DFT results

Compound & Space group & System & observed & Theory & Remark & Result \\
\hline
Ga2AlN3 & P3m1 & (11-20) surface, 9.5 Å film & Ga2AlN3 (alloy, P63mc): band gap = 4.09 eV (film, photoluminescence peak) & DFT-PBEsol & - & theoretical band-gap energy 1.88 eV \\
InN₂Sc & R3̄m & - & - & DFT (LDA) & - & theoretical minimum direct energy gap 2.596 eV \\
AgAsCdO₄ & Cmcm & - & - & HSE06@PBE & - & theoretical band-gap energy 1.77 eV \\
GePt₂Si & P2₁/m & - & - & MACE-MPA-0 (machine-learned potential) & without LO-TO splitting & ω_max(Γ) 352 1/cm \\
(101̄0) wurtzite InP surface & P6₃mc & 7.3 Å thick film & InP (P63mc): band gap = 1.42 eV (nanostructure, 300 K, photoluminescence) & HSE06@PBE & - & theoretical band-gap energy 1.74 eV \\
Al₃Cu₂ & P3̄m1 & - & - & DFT-PBE & - & V/N 15.0 A^3/atom \\
TiPtSi & F-43m & (110) surface, 10.4 Å film & - & optB88-vdW & - & valence band maximum below the vacuum level 4.06 eV \\
CdHgMgSe₃ & P3m1 & neutral Mg vacancy (VMg), supercell size: 24 atoms, reference: pure elements & - & DFT-r2SCAN & - & E_form 5.11 eV \\
α-V2O5 & Pmmn & (010) surface, 17.3 Å film & - & DFT-HSE06 & - & valence band maximum below the vacuum level 7.64 eV \\
Cl₅F₃I₃Sb & P1 & - & - & SevenNet-l3i5 (machine-learned potential) & doubtful: it includes the strain energy of another functional's geometry & ΔE_f -0.91 eV/atom \\
MgO₅Zn₄ & R3m & N on the O site (NO) (site 4 of 5), doped with 20% nitrogen & - & PBEsol+D3(BJ) & - & theoretical energy separation between the highest filled and lowest empty states 0.000 eV \\
ClCu & P4₂/ncm & two-dimensional crystal, 1-layer & - & PET-OMat-S+D3(BJ) (machine-learned potential) & - & energy of cleavage 0.33 J/m^2 \\
(010) AsGaInP surface & Cm & 4.1 Å thick film & - & PBE+D3 & - & electron affinity χ 3.65 eV \\
AgCu₂Sn & P6̄m2 & - & - & DFT (LDA) & - & ΔE_f 0.21 eV/atom \\
Al₄MnNi₃ & P4/mmm & Ge on the Al site (GeAl) (8-fold site), doped with 25% germanium & - & DFT-PBE & - & average DOS within approximately ±0.4 eV of the Fermi level 0.490 states/eV per atom; spin polarisation near the Fermi level -15.34 %; net spin magnetization integrated over the cell 2.012 μ_B; maximum spin magnetic moment on a single atom 2.026 μ_B \\
CsLaS₂ & R3̄m & Cd on the La site (CdLa), sublattice concentration 1/7 & - & DFT-PBE & - & net spin magnetization integrated over the cell 1 μ_B; maximum spin magnetic moment on a single atom 0.154 μ_B \\
Hf₂Se₆Zr & C2/m & two-dimensional crystal, 2L & - & rev-vdW-DF2 & - & theoretical band-gap energy 0.44 eV \\
(100) GeO₄Si surface & Cmmm & 12.3 Å thick film & - & DFT-PBE & - & γ_surf 0.96 J/m^2 \\
AlAs₆BGa₂In₂ & Cm & - & - & optB88-vdW & - & In₂Ga₃AlAs₆–In₂B₃AlAs₆ mixing energy (Cm endmembers as reference) 7.253 meV per atom \\
InN₂Tl & P3m1 & - & - & DFT-PBE & - & theoretical energy separation between the highest filled and lowest empty states 0.000 eV \\
CuAl2-type NiZr₂ & - & - & - & DFT-PBEsol & - & average DOS within approximately ±0.4 eV of the Fermi level 1.184 states/eV per atom \\
(100) tetragonal HfO₂ surface & - & 7.0 Å thick film & bulk HfO2 (monoclinic, P21/c): smallest direct gap = 5.61 eV (powder, 300 K, diffuse reflectance) & PBE0@PBE & - & theoretical minimum direct energy gap 6.317 eV \\
SnSSe & C2/m & sheet, 2 layers & - & PBE+D3 & - & valence band maximum below the vacuum level 6.14 eV \\
GeMgN₄Pb₂ & I4̄ & In on the Ge site (InGe), sublattice concentration 1/4 & - & PET-OMat-S (machine-learned potential) & - & ΔE_sub 0.83 eV \\
Ga2AlBi3 & I-4m2 & - & - & DFT-PBEsol & - & cell parameter a 4.483 Å; length of lattice vector c 18.97 Å; calculated density 6.913 g/cm³; average nearest-neighbor distance 2.741 Å; separation of the closest pair of atoms 2.739 Å \\
(100) B27 SiTi surface & - & 9.8 Å thick film & - & DFT-PBE & - & average DOS within approximately ±0.2 eV of the Fermi level 0.573 states/eV per atom \\
(110) zinc-blende CHf surface & - & 14.1 Å thick film & - & DFT-PBEsol & - & electron affinity χ 3.02 eV \\
(001) O₅Ti₃ surface & Cmcm & 9.7 Å thick film & - & DFT (LDA) & - & γ_surf 1.34 J/m^2 \\
(100) NiSnTi₂ surface & Ama2 & 6.8 Å thick film & - & DFT-r2SCAN & doubtful & total DOS at the Fermi energy 1.057 states/eV per atom \\
W4S7Se & P3m1 & neutral S vacancy (site 5 of 7), 48-atom cell & - & PBE+D3(BJ) & - & average outward displacement of the defect's nearest neighbors -0.046 Å; maximum displacement of a host atom from its unrelaxed position 0.050 Å \\
GePdPt₃Si₃ & Pm & Sb on the Si site (SbSi) (next to 1 Pd, 5 Pt and 2 Si), sublattice concentration 1/12 & - & DFT-PBEsol & - & ΔE_sub 1.26 eV \\
As₅Nb₈P₃ & P1 & - & - & DFT-PBE & - & theoretical band-gap energy 0.00 eV \\